First-principles data

## W2MoSi6 (C222)
PBE results
length of lattice vector a: 4.612 Å
b-axis lattice constant: 7.996 Å
c-axis length: 6.633 Å

## hafnium niobium molybdenum nitride (Hf<sub>2</sub>NbMoN<sub>4</sub>) (P-6m2, hexagonal)
PBEsol results
length of lattice vector a: 2.999 Å
c-axis length: 10.98 Å

## Cd₂AsBr (R3m)
LDA results
length of lattice vector a: 4.394 Å
c-axis length: 20.88 Å

## VW<sub>2</sub>CN<sub>2</sub> (Amm2, orthorhombic)
PBEsol results
length of lattice vector a: 2.780 Å
b-axis lattice constant: 2.842 Å
c-axis length: 14.66 Å
density: 13.15 g/cm3
mean NN distance: 2.133 Å
separation of the closest pair of atoms: 2.113 Å

## cubic calcium stannate, strontium on the calcium site, 1/8 substitution
PBE results
length of lattice vector a: 4.069 Å
average distance from the impurity site to the 12 nearest atoms: 2.898 Å
ΔV/V (per-atom volumes): 0.417 %

## zirconium nitride (Zr<sub>2</sub>N) (P4<sub>2</sub>/mnm, tetragonal), oxygen on the nitrogen site, 1/8 substitution
r²SCAN results
length of lattice vector a: 5.414 Å
c-axis length: 3.302 Å
average distance from the impurity site to the 6 nearest atoms: 2.289 Å
ΔV/V (per-atom volumes): -0.150 %

## sodium molybdate (I4<sub>1</sub>/amd, tetragonal), nitrogen on the oxygen site, 1/16 substitution
r²SCAN results
length of lattice vector a: 6.416 Å
c-axis length: 9.101 Å
mean dopant–nearest-neighbour distance: 1.844 Å
ΔV/V (per-atom volumes): 0.981 %

## AuIn4 (Ccce)
PBE results
length of lattice vector a: 6.414 Å
b-axis lattice constant: 12.37 Å
c-axis length: 6.531 Å
density: 8.415 g/cm3
mean NN distance: 2.897 Å
mean Au–neighbor distance (8 nearest neighbors): 2.898 Å

## KLaTiO4 (P4/nmm)
PBEsol results
length of lattice vector a: 3.822 Å
c-axis length: 13.41 Å
density: 4.915 g/cm3
mean NN distance: 2.112 Å
separation of the closest pair of atoms: 1.748 Å
measured: a = 3.842, c = 13.47 Å (298 K, X-ray powder diffraction)

## ScIn2N3 (Cmc21)
r²SCAN results
length of lattice vector a: 10.63 Å
b-axis lattice constant: 6.130 Å
c-axis length: 5.614 Å
density: 5.751 g/cm3
mean NN distance: 2.123 Å
separation of the closest pair of atoms: 2.102 Å

## Nb-Mo compound Nb<sub>2</sub>Mo<sub>3</sub> (C2/m, monoclinic)
PBE results
length of lattice vector a: 13.23 Å
b-axis lattice constant: 4.531 Å
c-axis length: 2.796 Å
density: 9.482 g/cm3
mean NN distance: 2.759 Å
conventional-cell β: 98.13 °

## Ge<sub>3</sub>SiO<sub>8</sub> (R-3, rhombohedral), aluminum on the germanium site, 1/6 substitution
r²SCAN results
length of lattice vector a: 6.495 Å
c-axis length: 8.179 Å
average distance from the impurity site to the 6 nearest atoms: 1.940 Å
ΔV/V (per-atom volumes): -0.248 %

## NbHf<sub>2</sub>S<sub>2</sub>Te<sub>4</sub> (P3m1, trigonal)
PBE+D3(BJ) results
length of lattice vector a: 3.683 Å
c-axis length: 19.13 Å

## CuZn2GaS4 (I-42m)
PBEsol results
length of lattice vector a: 5.324 Å
c-axis length: 10.59 Å
measured: a = 5.363, c = 10.587 Å (299 K, diffraction)

## double perovskite Ba<sub>2</sub>ScNbO<sub>6</sub> (Fm-3m, cubic), titanium on the scandium site, 1/4 substitution
r²SCAN results
length of lattice vector a: 8.210 Å
average distance from the impurity site to the 6 nearest atoms: 2.043 Å
ΔV/V (per-atom volumes): -1.248 %

## lanthanum iron phosphide (LaFe<sub>2</sub>P<sub>2</sub>) (I4/mmm, tetragonal)
PBEsol results
length of lattice vector a: 3.785 Å
c-axis length: 10.67 Å
density: 6.791 g/cm3
mean NN distance: 2.367 Å
separation of the closest pair of atoms: 2.181 Å
measured: a = 3.838, c = 11.006 Å (295 K)

## iron monoboride (I4<sub>1</sub>/amd, tetragonal)
PBEsol results
length of lattice vector a: 2.902 Å
c-axis length: 14.79 Å
density: 7.108 g/cm3
mean NN distance: 1.954 Å
separation of the closest pair of atoms: 1.791 Å
measured: FeB (Pnma): density 6.75 g/cm³

## cobalt nickel silicide (CoNi<sub>2</sub>Si<sub>6</sub>) (I4/mmm, tetragonal)
PBE results
length of lattice vector a: 3.819 Å
c-axis length: 16.20 Å
density: 4.846 g/cm3
mean NN distance: 2.325 Å
separation of the closest pair of atoms: 2.320 Å

## Ag-In compound Ag<sub>3</sub>In<sub>4</sub> (Amm2, orthorhombic)
PBEsol results
length of lattice vector a: 3.366 Å
b-axis lattice constant: 4.660 Å
c-axis length: 18.79 Å

## scandium monoselenide (I4/mmm, tetragonal), bromine on the selenium site, -1.6% biaxial strain in the (001) plane, 1/16 doping
PBE results
length of lattice vector a: 3.810 Å
c-axis length: 5.527 Å
average distance from the impurity site to the 6 nearest atoms: 2.902 Å
ΔV/V (per-atom volumes): 0.508 %

## GaB3As3Sb (Pmm2)
PBEsol results
length of lattice vector a: 3.588 Å
b-axis lattice constant: 3.599 Å
c-axis length: 10.38 Å

## BiAsF<sub>10</sub> (P4/m, tetragonal)
PBE+D3(BJ) results
remark: doubtful
length of lattice vector a: 6.699 Å

## Mo2C (Pbcn), B substituting for C, 25% B
PBEsol results
length of lattice vector a: 4.713 Å
b-axis lattice constant: 6.029 Å
c-axis length: 5.221 Å
average distance from the impurity site to the 6 nearest atoms: 2.139 Å
ΔV/V (per-atom volumes): 1.157 %

## FeCoNi (I4mm)
PBEsol results
length of lattice vector a: 2.452 Å
c-axis length: 10.64 Å
density: 9.003 g/cm3
mean NN distance: 2.451 Å
separation of the closest pair of atoms: 2.450 Å